Crystal	Space group	Case	Method	Remark	Result	experiment
Al2NP	R-3m, rhombohedral	(11-20)-oriented surface, 9.4 Å film	r²SCAN	-	density of states within about 0.2 eV of the Fermi energy 0.091 states/eV per atom	-
FeB4	Pnnm, orthorhombic	(010)-oriented surface, 7.9 Å film	WC	-	density of states within about 0.2 eV of the Fermi energy 0.333 states/eV per atom; spin polarization ratio near the Fermi energy -15.59 %; largest on-site spin moment 0.473 μ_B	-
Nb2WMo3	Cmm2, orthorhombic	(010)-oriented surface, 6.8 Å film	PBE	-	density of states within about 0.2 eV of the Fermi energy 0.968 states/eV per atom	-
W4Mo	R-3m, rhombohedral	-	PBEsol	-	density of states within about 0.2 eV of the Fermi energy 0.493 states/eV per atom	-
HfWO4	Cmmm, orthorhombic	(010)-oriented surface, 10.5 Å film	LDA	-	density of states within about 0.2 eV of the Fermi energy 0.689 states/eV per atom	-
KPtS6I	P312, trigonal	-	PBEsol	doubtful: the average over energy may be far from the value at the Fermi level itself, and can even change the other way	density of states within about 0.2 eV of the Fermi energy 0.801 states/eV per atom	-
TaSi2	-	(0001)-cut slab, about 9 Å thick, with Sn for the outermost Si	PBEsol	-	density of states within about 0.2 eV of the Fermi energy 0.704 states/eV per atom	-
rhombohedral Sb	R-3m, rhombohedral	(0001)-oriented surface, 7.4 Å film	WC	doubtful: the k-mesh, or the interpolation on it, may be too coarse	density of states within about 0.2 eV of the Fermi energy 0.093 states/eV per atom	-
rutile VO2	-	(100)-oriented surface, 6.9 Å film	r²SCAN	doubtful	density of states within about 0.2 eV of the Fermi energy 0.836 states/eV per atom	-
IrCo3Ni2	P-3m1, trigonal	(10-10)-oriented surface, 8.8 Å film	PBEsol	-	density of states within about 0.2 eV of the Fermi energy 1.279 states/eV per atom; spin polarization ratio near the Fermi energy -53.88 %; largest on-site spin moment 1.880 μ_B	-
hexagonal Laves phase ZrAl2	-	(10-10)-oriented surface, 13.7 Å film	MS2	-	density of states within about 0.2 eV of the Fermi energy 0.454 states/eV per atom	-
CdI2-type FeBr2	-	-	r²SCAN	-	density of states within about 0.2 eV of the Fermi energy 0.818 states/eV per atom; average electron speed at the Fermi level 1.569 10⁵ m/s; spin polarization ratio near the Fermi energy -100 %; largest on-site spin moment 3.577 μ_B	ordered moment = 3.9 μB (for Fe)